Mn2TaGa (space group Fm-3m) was studied in r2SCAN, where its Im ε_inter at ħω = 3 eV equals 18 and its Im ε_inter at ħω = 5 eV equals 12. MoF4 (molybdenum tetrafluoride) (space group P42/mnm) was studied in r2SCAN+U+rVV10, where its density of states effective mass for electrons equals 35 m_e, its effective density of states in the conduction band at room temperature equals 5.2e+21 cm^-3, its energy difference from the first conduction band to the next with the same spin equals 0.00 eV, its hole DOS effective mass equals 28 m_e, its 300 K effective density of valence-band states NV equals 3.8e+21 cm^-3 and its energy separation to the next valence band of the same spin equals 0.00 eV. ordered SnTe0.5Se0.5 (space group Pmc21) was studied in r2SCAN+rVV10, where its average volume per atom equals 30 A^3/atom. Within r2SCAN, Co3Ge (space group Fm-3m) is found to have an unscreened free-carrier plasma energy ħω_p of 6.41 eV, a lowest plasmon energy of 17.97 eV, an opaque-surface solar absorptance α_sol of 40 %, a luminous transmittance of a 10 nm thick film of 21 % and an average interband ε₂ between 800 and 2500 nm of 9.2. Within r2SCAN+rVV10, NbSe3 (niobium triselenide) (space group Cmcm) is found to have an average volume per atom of 22 A^3/atom. As measured, NbSe3 (P21/m) has a volume of 21.24 Å³/atom (diffraction). Sc2ZrNi4Ge2Si2 (space group Immm) was studied in r2SCAN, where its calculated Eg equals 0.0 eV. Li5VO4F (space group Cc) was studied in r2SCAN+U, where its magnetisation μ0M equals 0.11 T. C23H27BrO4 (space group P1) was studied in r2SCAN + SOC, where its spin-splitting energy ΔE (VB) equals 0.00 meV and its spin-orbit-induced spin splitting in the conduction band equals 1 meV.